* c-zirconium(IV) nitride (space group I-43d), -0.5% biaxial strain in the (110) plane: PBEsol (remark: without LO-TO splitting) highest Γ-point phonon frequency 656 cm^-1
* tetragonal Mg3Au4Zn (space group P4/mmm): PET-MAD-S 1.6 (machine-learned potential) bulk modulus K 81 GPa
* MgLaZn2In (space group I-4m2): r²SCAN bulk resistivity at room temperature 22.0 μΩ cm
* trigonal HfTi3Si2C6 (space group P3m1), +1.5% biaxial strain in the (0001) plane: r2SCAN-L total energy per atom referenced to zero strain 5.630 meV atom⁻¹, average of the two in-plane principal stresses (tension taken as positive) 4.751 GPa
* tetragonal Li2ScBS4 (space group I-4): HSE06 (remark: without LO-TO splitting) highest Γ-point phonon frequency 615 cm^-1
* trigonal Sc3As2S (space group P-3m1): LDA volume per atom 18.4 A^3/atom
* tetragonal lithium orthovanadate (Li3VO4) (space group I-42m): optB86b-vdW calculated direct band gap 4.020 eV; vs experiment: Li3VO4 (Pmn21): optical gap = 3.87 eV (single crystal, UV-visible transmission edge)
* monoclinic Li4Ba3SrP4 (space group C2/m): PET-OMAD-S (machine-learned potential) volume per atom 24.0 A^3/atom
* orthorhombic Cs3H2F (space group Immm), -0.75% biaxial strain in the (001) plane: PBEsol (remark: without LO-TO splitting) highest Γ-point phonon frequency 616 cm^-1
* B3N2As (space group P3m1), at 8 GPa: rev-vdW-DF2 D(E) averaged from about 0.2 eV below to about 0.2 eV above EF 0.084 states/eV per atom
* monoclinic TlNaTeBr4Cl2 (space group C2): HSE12 vt (polycrystal) 1.016 km s⁻¹, θD^el 102.6 K
* MgYCu2 (space group Fm-3m), on the lattice of MgYAu2: SCAN D(E) averaged from about 0.2 eV below to about 0.2 eV above EF 0.755 states/eV per atom, average electron speed at the Fermi level 4.993 10⁵ m/s